- ordered In$_{0.5}$Al$_{0.5}$P$_{0.5}$Sb$_{0.25}$As$_{0.25}$ (Pm): DFT (r2SCAN) calculated bandgap 0.7 eV
- Ti$_2$GaAs$_3$ (P$\bar{6}$m2), neutral arsenic vacancy (V$_{\mathrm{As}}$) (6-fold site), relative to the pure elements, supercell of 24 atoms: MACE-MPA-0 (machine-learned potential) (remark: doubtful: it relaxed to a cell whose proportions differ from the given one's by over 8%) formation energy 3.0 eV
- NaI (F-43m): PET-OMat-S (machine-learned potential) average volume per atom 46 Å³/atom [experimental value: NaI (Fm-3m): volume 33.90 Å³/atom (diffraction)]
- L21 FeCo$_2$In(110) surface, film 4.2 angstroms in thickness: DFT (PBEsol) work function φ 4.6 eV
- Ba2FeNbO6 (P4/mmm), N substituting for O (next to 2 Nb), 16.7% N: BLYP mean density of states in a window of roughly ±0.4 eV centred on E$_F$ 0.300 states/eV per atom, spin polarization near the Fermi level -22.28 %, total magnetization of the cell 3.466 μB, maximum spin magnetic moment on a single atom 2.712 μB
- In$_2$AlSb$_2$As(11$\bar{2}$0) surface (P3m1), film 4.4 angstroms in thickness: DFT (PBEsol) surface energy per unit area 0.4 J/m^2
- TaW$_3$Se$_8$ (P$\bar{6}$m2), neutral selenium antisite on the tungsten site (Se$_{\mathrm{W}}$) (site 2 of 2), relative to the pure elements, supercell of 36 atoms: PET-OMAD-S (machine-learned potential) (remark: doubtful: it includes the strain energy of another functional's geometry) formation energy 4.1 eV
- Zr$_4$Pd$_2$O (Fd$\bar{3}$m), fluorine atom occupying an oxygen lattice site (F$_{\mathrm{O}}$), 1 in every 4 substituted: RPBE (remark: doubtful: it includes the strain energy of another functional's geometry) energy of substitution 1.8 eV
- CaNi$_2$As$_2$(100) surface (I4/mmm), film 4.1 angstroms in thickness: DFT (PBE) work function φ 4.7 eV
- HfNbC$_2$(010) surface (Pmmn), film 9.1 angstroms in thickness: DFT (PBE) mean density of states in a window of roughly ±0.2 eV centred on E$_F$ 0.231 states/eV per atom
- α′-Ag$_3$In (Pm$\bar{3}$m), neutral indium self-interstitial (In$_{\mathrm{i}}$), supercell of 32 atoms, under indium-rich conditions: DFT (PBE) formation energy 1.9 eV
- MoRu$_3$(0001) surface (P6$_3$/mmc), film 8.6 angstroms in thickness: DFT (PBE) work function φ 4.7 eV
- 1T-TaSe$_2$, sheet, 4 monolayers: PBE+D3(BJ) mean density of states in a window of roughly ±0.2 eV centred on E$_F$ 0.504 states/eV per atom
- orthorhombic CaH$_2$, neutral fluorine in an interstitial position (F$_{\mathrm{i}}$), supercell of 24 atoms, under calcium-rich conditions: rSCAN (remark: doubtful: it includes the strain energy of another functional's geometry) formation energy -3.5 eV
- TaNb$_2$N$_3$(10$\bar{1}$0) surface (R32), film 8.8 angstroms in thickness: DFT (PBEsol) mean distance to the closest neighbouring atom 2.139 angstrom, slab thickness between the outermost nuclei 7.165 angstrom, separation of the closest pair of atoms 2.034 angstrom
- NbWSe$_4$ (P$\bar{6}$m2), neutral tungsten vacancy (V$_{\mathrm{W}}$), 24-atom simulation cell: PBE+D3(BJ) average outward breathing displacement of the defect's nearest neighbours 0.007 angstrom, max. displacement of host atoms 0.069 angstrom
- MoP$_2$(010) surface (Cmc2$_1$), film 16.7 angstroms in thickness: DFT (PBEsol) mean density of states in a window of roughly ±0.2 eV centred on E$_F$ 0.240 states/eV per atom
- C54 TiGe$_2$ (Fddd): DFT (PBEsol) mean density of states in a window of roughly ±0.2 eV centred on E$_F$ 0.356 states/eV per atom
- orthorhombic tridymite (SiO$_2$) (C222$_1$), (110) surface plane, film 13.2 angstroms in thickness: SevenNet-l3i5 (machine-learned potential) surface energy per unit area 1.7 J/m^2 [experimental value: SiO2 (phase not stated): mean surface energy 0.287 J/m²]
- In$_2$Ga$_4$Se$_3$S$_3$ (Cm): r2SCAN+D3(BJ) average volume per atom 25 Å³/atom
- FeSi-type ReSi(001) surface, film 7.1 angstroms in thickness: r2SCAN+rVV10 mean density of states in a window of roughly ±0.2 eV centred on E$_F$ 0.677 states/eV per atom
- GaAlN2 (Pmn21), (100) surface, 7.9 Å film: HSE06@PBE calculated smallest valence-to-conduction band gap at the same k-point 3.517 eV
- Mg2Ir5NiB2 (P4/mbm): DFT (PBEsol) unit cell dimension a 9.289 angstrom, unit cell dimension c 2.894 angstrom, ρ 14.50 g/cm³, mean distance to the closest neighbouring atom 2.276 angstrom, mean nearest-neighbour (NN) distance of nickel for a coordination number of 8 2.532 angstrom
- SiCO$_4$ (P2$_1$), aluminum atom occupying a carbon lattice site (Al$_{\mathrm{C}}$), 1 in every 4 substituted: PBEsol+D3 total magnetization of the cell 1 μB, maximum spin magnetic moment on a single atom 0.184 μB
- carobbiite (KF), (001) surface plane, film 21.2 angstroms in thickness: DFT (PBEsol) E$_{vac}$ − E$_{VBM}$ 6.1 eV [experimental value: KF (Fm-3m): ionisation energy 10.44 eV (photoelectric threshold)]
- CuPt-ordered In2AsSb (R3m), (11-20) surface, 4.5 Å film: DFT (PBEsol) mean distance to the closest neighbouring atom 2.647 angstrom, slab thickness between the outermost nuclei 3.094 angstrom, separation of the closest pair of atoms 2.593 angstrom
- zinc-blende AlP(110) surface, film 5.8 angstroms in thickness: DFT (PBE) E$_{vac}$ − E$_{VBM}$ 5.6 eV
- ordered YTa$_{0.5}$Nb$_{0.5}$O$_4$ (Immm): MACE-MPA-0 (machine-learned potential) bulk modulus K 166 GPa
- Ga4TeSe2S (P2/m), sheet, 2 layers: PBE+D3(BJ) E$_{vac}$ − E$_{VBM}$ 5.2 eV
- WSiC$_2$ (P3m1), gallium atom occupying a silicon lattice site (Ga$_{\mathrm{Si}}$) (site 2 of 3), 1 in every 12 substituted: DFT (PBE) mean density of states in a window of roughly ±0.4 eV centred on E$_F$ 0.350 states/eV per atom
- Au$_3$CuIn$_2$ (P4mm): WC mean density of states in a window of roughly ±0.2 eV centred on E$_F$ 0.301 states/eV per atom
- RhPtO$_4$ (Pmmm): revPBE calculated bandgap 0.0 eV